First-principles data

Calculations on Ge4MoTi (space group C2/m, no. 12) (on the lattice of VMoGe4) with DFT-r2SCAN yield a calculated bandgap energy of 0.00 eV.
With DD-RSH-CAM, we obtain for AlS (space group P63/mmc) a calculated E_g^dir of 3.723 eV.
With vdW-DF-cx, we obtain for La6MoO12 (space group R-3, no. 148) (at 4 GPa) a calculated E_g^dir of 2.479 eV.
With DFT-r2SCAN, we obtain for AgCu (space group P6_3/mmc, no. 194) a volume of 16.5 Å^3/atom.
With DFT-r2SCAN, we obtain for KLi2RbSe2 (space group P4mm, no. 99) a lattice constant a of 4.553 Å, a cell parameter along the c axis of 7.403 Å, a ρ_calc of 3.206 g cm⁻³, a ⟨d_NN⟩ of 2.896 Å, a shortest Rb nearest-neighbour distance of 3.421 Å and a largest Rb–ligand distance in the first coordination shell of 3.464 Å.
With AM05, we obtain for AuCaSnZn2 (space group I4mm, no. 107) a D(E) averaged from about 0.2 eV below to about 0.2 eV above E_F of 0.426 states/eV per atom.
Calculations on Au5Sn (space group R32, no. 155) (at 5 GPa) with DFT-HSE06 yield a D(E) averaged from about 0.2 eV below to about 0.2 eV above E_F of 0.203 states/eV per atom.
Calculations on Sn3Si5Ge8 (space group R3m) with DFT-PBEsol yield an elastic Debye temperature θ_D of 340.8 K.
With PET-OMAD-S (machine-learned potential), we obtain for CaHf2N4Sr (space group P4mm, no. 99) a volume of 15.9 Å^3/atom.
With rVV10, we obtain for H2AlI5 (space group P1) a min. optical phonon freq. at Γ (imag. as negative) of 31.20 cm^-1.
With DFT (LDA), we obtain for ClH6IO2 (space group R3m, no. 160) (remark: doubtful: it relaxed to a cell whose proportions differ from the given one's by over 8%) an incompressibility of 17 GPa.
Calculations on CuO4Sn3 (space group Amm2, no. 38) with DFT (LDA) (remark: doubtful: it includes the strain energy of another functional's geometry) yield a formation enthalpy of -1.28 eV/atom.
Calculations on Mg2Rh4SiZn (space group P4/mmm, no. 123) with DFT-PBEsol yield a volume of 13.4 Å^3/atom.
Calculations on Cd2Mg3O5 (space group I4/mmm, no. 139) (on the lattice of Mg3Zn2O5) with DFT (LDA) yield a calculated E_g^dir of 2.217 eV.
With DFT-r2SCAN, we obtain for GaHfIrMg (space group F-43m, no. 216) a ρ_calc of 11.94 g cm⁻³, a ⟨d_NN⟩ of 2.759 Å, a lattice constant a of 6.371 Å and a ⟨d⟩ from the Ga site to its 8 NNs of 2.759 Å.
Calculations on CuSe2Y (space group P2/m, no. 10) (on the lattice of YCuS2) with M05 yield a calculated E_g^dir of 2.515 eV.
Calculations on KNa3H2O2Cl2 (space group Pm) with HSE06+BSE yield a ground-state direct-exciton binding energy of 1.133 eV, an optical gap (lowest bright exciton) of 4.425 eV and a refractive index at λ = 589 nm from the Bethe–Salpeter equation of 1.720.
With PET-OMat-S (machine-learned potential), we obtain for AlInS5SeZn3 (space group R3, no. 146) a formation enthalpy of -0.79 eV/atom.
Calculations on MnS2 (space group R-3m) with rMS-RPBEl yield a calculated bandgap energy of 0.22 eV. In the lab, MnS2 (Pa-3) shows a band gap of 2.0 eV (approximate value quoted from Zhou et al.).
Calculations on Ni2CuSn (space group I4/mmm) (+2% biaxial strain in the (001) plane) with DFT-HSE06 (remark: doubtful: it relaxed to a cell whose proportions differ from the given one's by over 8%; without LO-TO splitting) yield an ω_max(Γ) of 232 cm^-1.
Calculations on CsZn2 (space group Imma) with DFT-PBEsol (remark: without LO-TO splitting) yield an ω_max(Γ) of 270 cm^-1.
Calculations on MgPb2S5Sn2 (space group Imm2, no. 44) with DFT-r2SCAN (remark: doubtful: the gap is so narrow that the bands may be inverted) yield an electron effective mass of 0.23 mₑ.
Calculations on GeK2MgTe4 (space group I-42m, no. 121) with DFT-r2SCAN (remark: doubtful) yield a hole conductivity effective mass (directional harmonic mean) of 0.650 mₑ.
With HSE12, we obtain for CSc6Sn2 (space group Fm-3m, no. 225) (remark: without LO-TO splitting) an ω_max(Γ) of 513 cm^-1.
Calculations on NbV3C4 (space group Pm-3m) with DFT-r2SCAN yield a min. optical phonon freq. at Γ (imag. as negative) of 211.3 cm^-1.
Calculations on BiIrO6Pb2 (space group R-3, no. 148) with HSEsol yield a calculated bandgap energy of 0.00 eV.
Calculations on Fr2AsOF5 (space group I4mm) with DFT-PBEsol yield a total (electronic + ionic) dielectric constant of 6.1.
Calculations on NaLi2S9 (space group Imm2) with HSEsol yield a calculated bandgap energy of 0.00 eV.
Calculations on ZrMoS4 (space group Pmmn) (+3.6% uniaxial strain along [100], other dimensions held) with GFN1-xTB (tight binding) (remark: doubtful: it relaxed to a cell whose proportions differ from the given one's by over 8%) yield a min. optical phonon freq. at Γ (imag. as negative) of 23.98 cm^-1.
Calculations on TlBr2I (space group C2/m) with RPA@r2SCAN yield a formation enthalpy of -0.67 eV/atom.
Calculations on Cd3MnO4 (space group Pmmm, no. 47) with DFT-HSE06 yield a formation enthalpy of -1.23 eV/atom.
Calculations on TlGe2Sb (space group I-42d) with DFT (LDA) yield a formation enthalpy of 0.24 eV/atom.